TiZrI<sub>4</sub> (Pmn2<sub>1</sub>) | HSE06 | calculated band gap: 1.1 eV
NiCuK<sub>2</sub>Cl<sub>6</sub> (P2<sub>1</sub>/c) | HSE06+D3 | formation energy: -1.5 eV per atom
Cr<sub>2</sub>ZrH (C2/m) | GGA-PBE | net magnetic moment: 0.0 μB per atom
NaBaTa2O6 (P63/mmc) | r²SCAN | volume: 14 Å³ per atom
Sc<sub>2</sub>Ba<sub>2</sub>O<sub>5</sub> (P4/nmm) | r²SCAN | bulk modulus: 87 GPa
O'3-NiNaO<sub>2</sub> (C2/m), element: Na | r²SCAN | mean binding energy of the Na: 2.96 eV per atom | mean voltage for removing all the Na: 2.96 V | swelling with the Na, against the emptied crystal: 26.9 % | energy above rivals with all the Na removed: 11 meV per atom | specific energy as a cathode for Na: 697 Wh/kg
YCu2O4 (C2/c) | r²SCAN | calculated least direct gap: 0.46 eV
Ac<sub>3</sub>Ba<sub>2</sub>As<sub>4</sub> (C2/m) | r²SCAN | density: 5.99 g/cm³ | energy above competing phases: 43 meV/atom | cohesive energy: 4.42 eV/atom
CaBi2Se4 (R-3m) | rev-vdW-DF2 | net magnetic moment: 0.0 μB per atom
Rb2PbF6 (P-3m1) | r2SCAN+rVV10 | volume: 17 Å³ per atom
bismoclite (BiOCl) | r2SCAN+rVV10 | density: 7.76 g/cm³ | energy above competing phases: -121 meV/atom | cohesive energy: 3.74 eV/atom [observed: density = 7.72 g/cm³ (288 K)]
HI (Cmc2<sub>1</sub>) | HSE06+D3 | formation energy: 0.0 eV per atom
Zr<sub>3</sub>Ni<sub>5</sub>Te<sub>6</sub> (Cm) | r2SCAN+rVV10 | volume: 23 Å³ per atom
CoLiK<sub>2</sub>Br<sub>6</sub> (Fm-3m) | r2SCAN+rVV10 | calculated band gap: 1.0 eV
CaB<sub>2</sub>O<sub>4</sub> (C2/c) | HSE06 | calculated least direct gap: 7.42 eV
Cr<sub>3</sub>Ga<sub>2</sub>O<sub>8</sub> (C2/m) | HSE06 | largest atomic moment: 2.40 μB | magnetisation: 0.00 T | lead of parallel spins over the best other order: -2 meV per magnetic atom
Ag(AsF6)F (P21/m) | r²SCAN | volume: 15 Å³ per atom [observed: Ag(AsF6)F (Pnma): volume = 14.36 Å³/atom (diffraction)]
Ni2MnTeO6 (R3) | r²SCAN | largest atomic moment: 4.08 μB | magnetisation: 0.54 T | lead of parallel spins over the best other order: -24.9 meV per magnetic atom
NbYN<sub>2</sub> (P6<sub>3</sub>/mmc) | derived from the RPA on formation and cohesion (on PBEsol's orbitals) | formation energy per N atom by the RPA: -3.11 eV
W<sub>2</sub>Mn<sub>3</sub>Cl<sub>12</sub> (P31m), element: W | r2SCAN+U+V | mean U by linear response in r2SCAN: 2.83 eV | mean V to the ligands by linear response in r2SCAN: 0.12 eV
CdHg<sub>3</sub>Sb<sub>4</sub> (P2<sub>1</sub>), ISPIN = 1 | r²SCAN | density: 8.32 g/cm³ | cohesive energy: 1.58 eV/atom | states at Fermi level: 0.01 per eV per atom
RhGe<sub>5</sub>P<sub>3</sub> (P1) | r²SCAN | calculated band gap: 0.7 eV
CsRb2Au2Br (Cmcm) | r2SCAN+rVV10 | density: 5.72 g/cm³ | cohesive energy: 2.74 eV/atom
TaOI<sub>2</sub> (C2/m) | HSE06+D3 | calculated least direct gap: 1.87 eV | calculated band gap with spin-orbit coupling: 1.62 eV | density: 7.32 g/cm³ | energy above competing phases: -20 meV/atom
AuTlBr<sub>3</sub> (C2/m) | HSE06 | calculated band gap: 0.9 eV
Cd<sub>2</sub>SrI<sub>6</sub> (P-3m1) | HSE06+D3 | formation energy: -1.1 eV per atom
NiO<sub>2</sub>H<sub>2</sub> (Cm) | r2SCAN+U+rVV10 | largest altermagnetic splitting: 0.67 eV | mean altermagnetic splitting: 0.073 eV | lead of the best altermagnetic order over the best other: 3.9 meV per magnetic atom
HfCdAg<sub>2</sub>Te<sub>4</sub> (P-42m) | r2SCAN+rVV10 | volume: 34 Å³ per atom
Be<sub>2</sub>Pt<sub>2</sub>Ce (P-3m1) | GGA-PBE | net magnetic moment: 0.1 μB per atom
Y3MnNi8 (R-3m, #166) | r²SCAN | density: 7.53 g/cm³ | cohesive energy: 4.71 eV/atom | states at Fermi level: 0.841 per eV per atom
CoCaSi<sub>3</sub> (I4mm) | r²SCAN | volume: 16 Å³ per atom
YCaAsTe (P2<sub>1</sub>/m) | GGA-PBE | density: 4.82 g/cm³ | energy above competing phases: 88 meV/atom | cohesive energy: 4.39 eV/atom